crystal; symmetry; system; theory; result; observed
BaAl2C2; #164; -; r2SCAN meta-GGA; mean atomic volume 15.3 Å^3/atom; -
Bi3V2Br4; #2; -; r2SCAN+rVV10; "maximum on-site magnetic moment 2.52 Bohr magnetons; μ_0M 0.00 T; FM stabilisation energy against the most favourable competing order -52 meV per magnetic atom"; -
CdBeS2(210) surface; #33; -; r2SCAN meta-GGA; surface energy per unit area 0.50 J m⁻²; -
FeAsO4·H2O; #15; -; r2SCAN+U; magnetic moment per atom 0.00 μB/atom; -
RaSiN2; #122; -; r2SCAN+D4; E_f -1.20 eV/atom; -
NaNiAsO4; #148; -; r2SCAN+U; magnetic moment per atom 0.00 μB/atom; -
Li2Ca3Mg2Al2N6; #14; -; HSE06 hybrid DFT; calculated smallest direct gap 3.85 eV; -
Co5Al3; #65; -; r2SCAN meta-GGA; "shear modulus 115 GPa; elastic modulus 287 GPa"; -
CaLaAl3O7; #4; -; DD-r2SCANH with spin-orbit coupling; calculated band gap 7.67 eV; -
α-NaAlO2; -; -; an optimally tuned hybrid; calculated band gap 8.73 eV; -
Co13Ir2; #2; -; r2SCAN meta-GGA; incompressibility 215 GPa; -
Bi4Cu4S9; #62; -; the study of doping limits (r2SCAN, against HSE06's band edges); "n-type doping limit below the conduction band minimum 0.65 eV; VBM-referenced Fermi energy at the hole-doping limit 0.38 eV; larger of the n-type and p-type doping limits 0.65 eV"; -
CuNbN2; #166; -; r2SCAN meta-GGA; calculated band gap 0.46 eV; optical gap = 1.3 eV (optical absorption onset)
Mg3P2; #137; -; HSE06 hybrid DFT; calculated band gap 2.11 eV; Mg3P2 (Ia-3): band gap = 1.6 eV (approximate value)
D8m Cr5Si3; -; spin-unpolarized; r2SCAN meta-GGA; "volumetric mass density 6.21 g/cm3; cohesive energy 4.06 eV/atom; density of states at the Fermi level 0.825 per eV per atom"; Cr5Si3 (tetragonal, I4/mcm): density = 5.9 g/cm³ (from X-rays)
Nb2CoSi2; Immm; -; r2SCAN meta-GGA; incompressibility 215 GPa; -
SrLaAlGeO6; #146; -; r2SCAN meta-GGA; "volumetric mass density 6.40 g/cm3; energy above the lowest-energy combination of other phases 30 meV/atom; cohesive energy 6.07 eV/atom"; -
BaTbPt4; #216; -; r2SCAN meta-GGA; "shear modulus 46 GPa; elastic modulus 126 GPa"; -
Al2Se3; Cc; start: r²SCAN, carriers: holes; G0W0@r2SCAN; "hole mass m_h at the G_0W_0 level (min. over directions) 0.61 m0; one-shot GW effective mass of holes in the heaviest direction 6.11 m0; G0W0 hole density-of-states effective mass 3.04 m0; assured G0W0 hole DOS effective mass 2.19 m0; G0W0 Fermi surface complexity factor for holes 2.8; assured hole complexity factor (G0W0) 1.3"; -
Rh4PdCu4Zn7Ge2; #123; -; r2SCAN+rVV10; "volumetric mass density 9.77 g/cm3; energy above the lowest-energy combination of other phases 42 meV/atom; cohesive energy 3.90 eV/atom; density of states at the Fermi level 0.28 per eV per atom"; -
epsilon-MoO3; -; -; optB86b-vdW; "volumetric mass density 4.68 g/cm3; energy above the lowest-energy combination of other phases 24 meV/atom"; MoO3 (Pnma): density = 4.69 g/cm³ (298 K)
BeGaAsTe; #31; -; r2SCAN+rVV10; E_f -0.44 eV/atom; -
ordered Ba0.5Sr1.5GaNbO6; #72; V_O^×, O-rich regime; r2SCAN meta-GGA; energy of formation 5.67 eV; -
PtGe2Te2I4; P-3m1; -; rev-vdW-DF2; magnetic moment per atom 0.00 μB/atom; -